Computed values

- Ba2ZrTiO6 (Fm-3m), +4.5% biaxial strain in the (001) plane: HSE06 theoretical band gap 3.42 eV [experiment: unstrained Ba2ZrTiO6 (alloy, Pm-3m): band gap = 3.3 eV (diffuse reflectance)]
- Zr3TaC4 (Pm-3m, no. 221): r2SCAN atomic volume 12.5 A^3/atom
- CoAl2 (I4/mmm): RPBE (remark: without LO-TO splitting) highest phonon wavenumber at q = 0 (without LO–TO splitting) 458 cm^-1
- K2PdBr4 (P4/mmm, no. 123): RPBE atomic volume 39.7 A^3/atom [experiment: volume = 33.79 Å³/atom (diffraction)]
- MgHgS2 (R3m, no. 160): HSE06@PBE theoretical Eg (direct) 1.682 eV
- IrCrO4 (Cmmm, no. 65): PBEsol (remark: not the ground state) near-Fermi-level density of states (DOS, window half-width ≈ 0.4 eV) 0.446 states/eV per atom, highest spin moment of any atom 1.906 μB
- CdZnTe2 (P3m1, no. 156), at 1.5 GPa: HSE06@PBE theoretical Eg (direct) 1.674 eV
- Mo2V2S7Se (P3m1, no. 156): PBE+D3(BJ) near-Fermi-level density of states (DOS, window half-width ≈ 0.4 eV) 0.272 states/eV per atom, spin polarisation of the electronic states near the Fermi level -18.29 %, highest spin moment of any atom 0.725 μB
- BaPbSn2O6 (P4/mmm, no. 123): r2SCAN (remark: doubtful: it includes the strain energy of another functional's geometry) formation enthalpy -2.02 eV/atom
- InAlN2 (P3m1, no. 156), +3% uniaxial deformation along [0001], cell otherwise fixed: PBE (remark: doubtful) static dielectric constant 12.6
- Sr4CrO6 (C2/c, no. 15): r2SCAN highest spin moment of any atom 2.030 μB
- Rb4PdPtC4 (C2/m, no. 12), +1.5% [010]/[100] shear strain: CHGNet 0.3.0 (machine-learned potential) E_strain 0.120 meV/atom, τ 0.097 GPa
- CsCl-type LaAg (Pm-3m): PW91 near-Fermi-level density of states (DOS, window half-width ≈ 0.2 eV) 1.073 states/eV per atom, average electron speed at the Fermi level 4.483 10⁵ m/s
- Pb2HfZrO6 (P4/mmm): LAK (remark: doubtful: it includes the strain energy of another functional's geometry) formation enthalpy -2.83 eV/atom
- KInTe2 (I4/mcm, no. 140): PET-MAD-S 1.6 (machine-learned potential) (remark: without LO-TO splitting) highest phonon wavenumber at q = 0 (without LO–TO splitting) 185 cm^-1
- InGaAl2Sb4 (Pmm2): PBEsol atomic volume 30.3 A^3/atom
- rock-salt SrO (Fm-3m, no. 225), +2% axial strain in the [001] direction: CHGNet 0.3.0 (machine-learned potential) atomic volume 17.8 A^3/atom [experiment: unstrained SrO (Fm-3m): volume = 17.01 Å³/atom (diffraction)]
- rock-salt LaTe (Fm-3m): PBEsol (remark: without LO-TO splitting) highest phonon wavenumber at q = 0 (without LO–TO splitting) 156 cm^-1
- MnCoPt3Ni3 (Pmm2, no. 25): PW91 magnetization M 1.09 μB/atom
- In7P5As2 (R3m, no. 160), +2.4% axial strain in the [0001] direction: PBEsol E_strain 4.653 meV/atom, uniaxial stress (+ tensile, − compressive) 2.410 GPa
- Ta3C2 (P63/mmc, no. 194): PBEsol lattice parameter along the a axis 3.120 Å, lattice parameter c 15.51 Å, density 14.39 g/cm³, mean nearest-neighbor separation 2.162 Å
- Fe2Ni3 (I4/mmm): PBE formation enthalpy -0.06 eV/atom
- SnSi3Ge4 (P3m1, no. 156): r2SCAN atomic volume 23.1 A^3/atom
- AlBNSb (Pmm2, no. 25), at 3 GPa: PBE+D3(BJ) lattice parameter along the a axis 2.823 Å, unit-cell edge length b 5.292 Å, lattice parameter c 7.900 Å, density 4.884 g/cm³, mean nearest-neighbor separation 1.762 Å, min. B–1NN distance 1.336 Å